Calculated properties

When an ultrathin sheet of cobalt selenide CoSe (bilayer, 180° twist, Se on top of Se) is calculated with HSEsol, the theoretical bandgap energy is 0.00 eV.
When Pd3Pb intermetallic (space group Pm-3m) is calculated with DFT-r2SCAN, the cell volume per atom is 16.9 Å^3/atom. Experimentally, it has a volume of 16.16 Å³/atom (diffraction).
We ran DFT-r2SCAN on NiGe2 (space group Fm-3m) and found that its formation energy per atom is -0.11 eV/atom.
We ran DFT-HSE06 on the sodium lithium titanium sulfide NaLiTi2S4 (space group P21/m) (2/2 superlattice) and found that its theoretical bandgap energy is 0.00 eV.
We ran r2SCANh on the gadolinium lutetium oxide GdLuO3 (space group P3m1) (1/1 superlattice) and found that its maximum site-projected spin moment is 6.776 μB.
When Mg2NiAl (space group P63/mmc) is calculated with DFT (LDA), the theoretical bandgap energy is 0.00 eV.
When VPt2Ga intermetallic (space group P63/mmc) is calculated with DFT-HSE06 (remark: doubtful: it includes the strain energy of another functional's geometry), the formation energy per atom is -0.60 eV/atom.
We ran DFT-PBEsol on the zirconium tin sulfide ZrSnS4 (space group I-4) (remark: doubtful) and found that its hole eff. mass (directional harmonic avg.) is 1.044 m_0.
We ran DFT-r2SCAN on WRh2Co intermetallic (space group Ama2) and found that its lattice constant a is 4.295 angstrom, its lattice parameter b is 9.307 angstrom, its unit-cell edge length c is 5.344 angstrom, its volumetric mass density is 13.95 g/cc, its mean NN distance is 2.607 angstrom and its mean separation ⟨d⟩ between rhodium and its 12 closest neighbors is 2.668 angstrom.
When the platinum silicide Pt2Si (space group I4/mmm) is calculated with AM05, the theoretical bandgap energy is 0.00 eV.
We ran BEEF-vdW on V2AlC MAX phase (space group P63/mmc) and found that its formation energy per atom is -0.54 eV/atom. When it is measured, the formation enthalpy is -188 kJ/mol (give or take 0.037, at 298 K, from a reaction's equilibrium temperature).
We ran DFT-PBEsol on Pt4CoNi intermetallic (space group P4/mmm) (1/1 superlattice) (remark: doubtful) and found that its magnetocrystalline anisotropy K per atom (K > 0 for an easy axis) is -0.049 meV per atom and its MCA energy density (+ easy axis, − easy plane) is -0.580 MJ/m³.
We ran PET-OMAD-S (machine-learned potential) on Ta6AlGa (space group C2/m) (2 + 2 superlattice) and found that its G_Hill is 70.28 GPa, its E_Hill is 186.1 GPa, its Poisson's ratio (Voigt–Reuss–Hill average) is 0.324, its v_L (polycrystal) is 4.318 km s⁻¹, its transverse sound velocity v_t of the polycrystalline aggregate is 2.204 km s⁻¹ and its elastic Debye temperature θ_D is 286.1 K.
We ran DFT-r2SCAN on TaMo2 intermetallic (space group Fd-3m) and found that its formation energy per atom is 0.04 eV/atom.
We ran DFT-PBEsol on Mg4PdPtCu6 intermetallic (space group R-3m) (2/2 superlattice) and found that its formation energy per atom is -0.32 eV/atom.
When the hafnium vanadium nickel germanide HfVNi2Ge2 (space group Pmm2) (1/1 superlattice) is calculated with DFT-r2SCAN, the reflectance R at λ = 589 nm is 48.98 %, the index of refraction at 589 nm is 3.375, the index of refraction at 193 nm is 1.790 and the imaginary refractive index (193 nm) is 2.209.
We ran PET-OMat-S (machine-learned potential) on Cd2ScLaCs2S6 (space group C2/m) (1/1 superlattice) and found that its elastic Debye temperature θ_D is 199.7 K.
When the sodium strontium calcium antimonide Na2SrCaSb2 (space group P-4m2) (4/4 superlattice) is calculated with DFT-PBEsol, the hole eff. mass (directional harmonic avg.) is 3.661 m_0.
We ran WC on the lanthanum platinum gallium nitride LaPtGaN (space group P4/nmm) and found that its N(E) within ~0.4 eV of E_F is 0.332 states/eV per atom.
We ran DFT (LDA) on NiSiGe (space group P4/mmm) (2/2 superlattice) and found that its cell volume per atom is 13.8 Å^3/atom.
We ran HSEsol on HfFeIr2Co2AlGa (space group Pm) (2 + 2 superlattice) and found that its magnetization M is 0.75 μB/atom.
We ran DFT-r2SCAN on CdMgBeSSe2 (space group Pmm2) (1/1 superlattice) and found that its m_e* is 0.22 m_0.
We ran DFT-r2SCAN on Ti4GeC2P (space group P-6m2) and found that its N(E) within ~0.4 eV of E_F is 0.384 states/eV per atom.
We ran rMS-RPBEl on the rubidium titanium chloride Rb2TiCl5 (space group P4/mmm) (remark: doubtful: it includes the strain energy of another functional's geometry) and found that its formation energy per atom is -1.77 eV/atom.